First-principles data

[r2SCAN+D4] B12Zr (Fm-3m): elastic constant C33 = 456 GPa, elastic constant C44 = 272 GPa, elastic constant C66 = 272 GPa; vs observed: C44 265 GPa (low-temperature measurement)
[r2SCANh] F3Sc (Pm-3m): elastic constant C33 = 263 GPa, elastic constant C44 = 19.1 GPa, elastic constant C66 = 19.1 GPa
[MS2] CRe2 (P63/mmc): elastic constant C33 = 1007 GPa, elastic constant C44 = 274 GPa, elastic constant C66 = 267 GPa
[vdW-DF3-opt2] C15 Cr2Zr (Fd-3m): elastic constant C33 = 254 GPa, elastic constant C44 = 55.4 GPa, elastic constant C66 = 55.4 GPa
[vdW-DF-cx] NaCl-type INa: elastic constant C33 = 36.7 GPa, elastic constant C44 = 6.9 GPa, elastic constant C66 = 6.9 GPa; vs observed: C44 7.37 GPa (single crystal, 293 K, ultrasonic)
[revPBE+D3] YAB (Al3B4O12Y): elastic constant C33 = 260 GPa, elastic constant C44 = 69.6 GPa, elastic constant C66 = 98.8 GPa; vs observed: C33 270.9 GPa (295 K, ultrasonic pulse-echo), C44 74.9 GPa (295 K, ultrasonic pulse-echo)
[optB88-vdW] GdVO4 (I41/amd): elastic constant C33 = 292 GPa, elastic constant C44 = 42.9 GPa, elastic constant C66 = 13.6 GPa
[revTPSS] CoP (Pnma): elastic constant C33 = 363 GPa, elastic constant C44 = 126 GPa, elastic constant C66 = 140 GPa